Crystal & Space group & Case & measured & Theory & Remark & Result \\
\hline
VSnSe4 & - & sheet, +1% uniaxial strain in its plane, at right angles to a shortest lattice vector, other dimensions held & - & PBEsol & doubtful & total magnetic moment per atom 0.1 μB per atom \\
ScInN2 & Cm, no. 8 & - & - & PBE & - & enthalpy of formation -0.8 eV atom⁻¹ \\
alpha-cristobalite SiO2 & P43212, no. 96 & - & volume = 14.36 Å³/atom (301 K, diffraction) & non-SCC DFTB (tight binding) & - & cell volume per atom 14 Å^3/atom \\
Al4PAs3 & Pmm2, no. 25 & - & - & r²SCAN & - & bulk modulus B_0 80 GPa \\